Calculated properties

Compound; Space group; Case; Functional; Remark; Highest phonon wavenumber at q = 0 (without LO–TO splitting) [cm^-1]; experimental value
HgZnSn2P4; I-4; -; PET-OMAD-S (machine-learned potential); without LO-TO splitting; 344; -
Cu2GaPSe4; I-42m; on the lattice of Cu2GaAsSe4; PET-OMat-S (machine-learned potential); without LO-TO splitting; 224; -
CuHfGeSi; P4/nmm; -; SevenNet-l3i5 (machine-learned potential); without LO-TO splitting; 318; -
Cu2Ag2Zn; I4/mmm; -; r2SCAN; without LO-TO splitting; 210; -
ZnNiLa₂; Amm2; under 1.5 GPa pressure; HSE06; without LO-TO splitting; 183; -
LiNaMoSe4; I-4; -; PET-MAD-S 1.6 (machine-learned potential); without LO-TO splitting; 357; -
CsSbCl6; R-3; -2.4% biaxial strain in the (0001) plane; PBEsol; without LO-TO splitting; 321; -
AuNbTa; P4/nmm; -; PBEsol; without LO-TO splitting; 248; -
B₄PAsSb₂; Pmm2; under 3 GPa pressure; PBEsol; without LO-TO splitting; 715; -
Ag₃Au₂; C2/m; -; PBEsol; without LO-TO splitting; 158; -
KTaAs2; I-42d; +1.6% biaxial strain in the (001) plane, other dimensions held; HSE06; without LO-TO splitting; 303; -
Ta₂Si₃C₅; P3m1; -; r2SCAN; without LO-TO splitting; 820; -
MnNi2CuN; P4/mmm; -; r2SCAN; "not the ground state; without LO-TO splitting"; 618; -
In₅P₂AsSb₂; R3m; -; MACE-MPA-0 (machine-learned potential); without LO-TO splitting; 310; -
RhIrMo₂; P4/mmm; -; r2SCAN; without LO-TO splitting; 202; -
GaAl2As3; Imm2; -; PBEsol; without LO-TO splitting; 356; -
MgSe₂; R-3m; +2.4% (0001) biaxial strain; LDA; without LO-TO splitting; 272; -
MnCo2Ga3; P4/mmm; -3.6% biaxial strain in the (110) plane; PBEsol; without LO-TO splitting; 298; -
V6Mo3MnCr2; Cmmm; +1.2% uniaxial strain along [010]; PET-OMat-S (machine-learned potential); without LO-TO splitting; 316; -
GaPSe₄; P-42c; -; PET-OMat-S+D3(BJ) (machine-learned potential); "doubtful: it relaxed to a cell whose proportions differ from the given one's by over 8%; without LO-TO splitting"; 421; -
PbAgBr₃; Pm; -; MACE-MPA-0 (machine-learned potential); without LO-TO splitting; 145; -
4H-carborundum; -; under 7.5 GPa pressure; PET-OMAD-S (machine-learned potential); without LO-TO splitting; 932; SiC (3-layer polytype, F-43m) at ambient pressure: highest zone-centre phonon = 795 cm⁻¹ (Raman)
ordered Mg₀.₂Zn₀.₈S; R3m; -; r2SCAN; without LO-TO splitting; 402; -
Pt₂HfS₂Se₄; C2/m; -; r2SCAN+D3(BJ); without LO-TO splitting; 325; -
Pd₃CaSr₂Si₆; C2/m; -; r2SCAN; without LO-TO splitting; 329; -
TiN; P-6m2; -; PET-OMat-S (machine-learned potential); without LO-TO splitting; 524; -
In₂Sr₃O₅Se; P4/mmm; -; SevenNet-0 (machine-learned potential); without LO-TO splitting; 652; -
Cd₂Pb₄S₃Se₃; C2/m; uniaxial strain ε = +2.25% along [010]; r2SCAN; without LO-TO splitting; 207; -
Ni3In2Se2; R-3m; at 4 GPa; PBEsol; without LO-TO splitting; 352; -
In6NP2As3; P3m1; +1% biaxial strain in the (0001) plane; PET-OMAD-S (machine-learned potential); without LO-TO splitting; 501; -
In₂BaP₂; R-3m; -; PBEsol; without LO-TO splitting; 261; -
AgGaTe2; I-42d; -1.5% uniaxial strain along [110]; r2SCAN; without LO-TO splitting; 202; -